DFT results

We ran PBEsol on Bi2O2S (Pnnm) and found that its atomic volume is 17.4 A^3/atom.
We ran PET-MAD-S 1.6 (machine-learned potential) on AgCd2GaTe4 (Pm) and found that its formation energy from the elements is -0.41 eV/atom.
When Ga2Al2B3As7 (R3m) (+3% biaxial strain in the (0001) plane, other dimensions held) is calculated with HSE06, the calculated energy gap is 0.78 eV.
We ran r2SCAN+D3(BJ) on C4H8N2O4 (C2/m) (+1.2% [100]/[010] shear strain) (remark: doubtful) and found that its conduction-band effective mass is 1.80 m_e.
We ran PET-MAD-S 1.6 (machine-learned potential) on Ag2Ba3Bi4 (C2/m) (cell parameters taken from Ba3Ag2Sb4) (remark: doubtful: a control may not isolate what it is meant to, or may not be quite as described) and found that its G_VRH is 7.92 GPa and its Young's modulus E in the Hill approximation is 21.65 GPa.
When BCuHgSe4Zn (I-4) (+0.5% uniaxial deformation along [100]) is calculated with HSE06, the atomic volume is 21.1 A^3/atom.
When BeCd2SSe2 (Imm2) is calculated with HSE06, the atomic volume is 23.4 A^3/atom.
When C4SiTa2W (P3m1) is calculated with r²SCAN, the formation energy from the elements is 0.08 eV/atom.
We ran PBEsol+SOC on VRuCoAg (Pmmm) (remark: doubtful) and found that its electronic DOS in a window of about ±0.2 eV centered on the Fermi energy is 0.856 states/eV per atom, its maximum atom-resolved spin moment is 1.265 Bohr magnetons and its magnitude of the largest atomic orbital magnetic moment is 0.098 Bohr magnetons.
We ran r²SCAN on Co2CrTe4 (C2/m) (remark: doubtful: it includes the strain energy of another functional's geometry) and found that its formation energy from the elements is -0.19 eV/atom.
We ran PET-OMat-S (machine-learned potential) on CuK4P2 (R-3m) and found that its elastic constant C44 is 5.91 GPa, its ν_VRH is 0.289, its polycrystalline longitudinal sound velocity is 3.796 km s⁻¹, its S-wave velocity of the polycrystalline material is 2.067 km s⁻¹ and its Debye temperature Θ_D from the average sound velocity is 211.9 K.
When CoHgS2 (P6_3/mmc) is calculated with LDA (remark: doubtful: it includes the strain energy of another functional's geometry), the formation energy from the elements is -0.44 eV/atom.
When Au4NiPt5 (P4/mmm) is calculated with PBEsol+DMFT, the largest screened d-shell local moment in the paramagnetic phase is 0.435 Bohr magnetons, the largest instantaneous d-electron local moment is 1.056 Bohr magnetons and the mass enhancement m*/m is 1.280.
We ran HSE06+D3(BJ) on C10H4Cl5NO2S (P-1) and found that its conduction-band effective mass is 5.06 m_e.
We ran r²SCAN on C5CrSi3W (P3m1) and found that its ρ is 5.676 g/cc, its average nearest-neighbor distance is 1.912 Å, its cell parameter a is 3.107 Å, its lattice parameter c is 13.30 Å and its Cr-site bond length averaged over the 4 nearest neighbours is 1.958 Å.
When Mo2NbW5 (P4_2/mmc) is calculated with HISS, the electronic DOS in a window of about ±0.4 eV centered on the Fermi energy is 0.291 states/eV per atom.
When AgIn6NiPd4 (I4/mmm) is calculated with HSE06, the electronic DOS in a window of about ±0.4 eV centered on the Fermi energy is 0.234 states/eV per atom.
When B3N2P (Fmm2) is calculated with HSE06+D3(BJ), the energy at which optical absorption first reaches 10 per micrometre is 3.271 eV, the optical reflectivity at a wavelength of 589 nm is 19.40 %, the RI at 589 nm is 2.574, the imaginary part of the refractive index at 589 nm is 0.001, the RI at 193 nm is 1.929 and the imaginary part of the refractive index at 193 nm is 0.874.
In the lab, AgBi3S5 (C2/m) shows a band gap of 0.6 eV (polycrystal, 295 K, diffuse reflectance absorption edge). We ran SCAN+rVV10 on AgBi3S5 (C2/m) and found that its calculated lowest direct band-gap energy E_dir is 0.643 eV.
Measurements on unstrained PbTe (Fm-3m) find a volume of 33.73 Å³/atom (diffraction). We ran LDA on lead monotelluride (P6_3/mmc) (+1% uniaxial deformation along [0001]) and found that its atomic volume is 33.5 A^3/atom.
We ran LDA on CHf2In2 (R-3m) and found that its atomic volume is 18.5 A^3/atom.
When BeO (P42/mnm) (+3% biaxial strain in the (100) plane, other dimensions held) is calculated with PBEsol, the direction-averaged hole mass m_h (harmonic mean) is 3.714 m_e, the median of the optical transition energies is 13.14 eV, the strain energy is 18.76 meV/atom and the mean in-plane stress σ_∥ (positive = tensile) is 13.66 GPa.
When Cd2TaN3 (C2/m) (+2.4% uniaxial strain along [100], other dimensions held) is calculated with r²SCAN (remark: doubtful), the direction-averaged hole mass m_h (harmonic mean) is 0.622 m_e.
Experiment gives CN6O (Pnma) at ambient pressure a volume of 13.58 Å³/atom (150 K, diffraction). When CN6O (Pnma) (at a pressure of 3 GPa) is calculated with r2SCAN+D3(BJ), the atomic volume is 11.1 A^3/atom.
We ran mTASK on MoSe6W2 (P-6m2) and found that its conduction-band effective mass is 0.71 m_e.
We ran HSE06 on HfNi3P4PdZr2 (Pm) (remark: doubtful: it includes the strain energy of another functional's geometry) and found that its formation energy from the elements is -1.12 eV/atom.
When AsO8VY2 (I-4) is calculated with TASK, the calculated lowest direct band-gap energy E_dir is 3.719 eV.
When uranium trisilicide (Pm-3m) is calculated with PBEsol+SOC, the electronic DOS in a window of about ±0.2 eV centered on the Fermi energy is 0.887 states/eV per atom.
When IrW3 (Pm-3n) is calculated with r²SCAN, the atomic volume is 15.6 A^3/atom.
We ran rev-vdW-DF2 on AsAuS (Pca2_1) ((001) plane strained biaxially by -1.5%) and found that its atomic volume is 21.4 A^3/atom.
We ran PBEsol on BST 50/50 (R3m) and found that its cell parameter a is 5.570 Å, its lattice parameter c is 13.68 Å, its ρ is 5.649 g/cc and its average nearest-neighbor distance is 2.057 Å.
When CaNPt (P4_2/mmc) is calculated with r²SCAN, the electronic DOS in a window of about ±0.2 eV centered on the Fermi energy is 0.285 states/eV per atom, the G_VRH is 49.16 GPa, the Young's modulus E in the Hill approximation is 129.3 GPa, the elastic constant C11 is 336.3 GPa, the elastic constant C12 is 99.76 GPa and the elastic constant C13 is 49.25 GPa.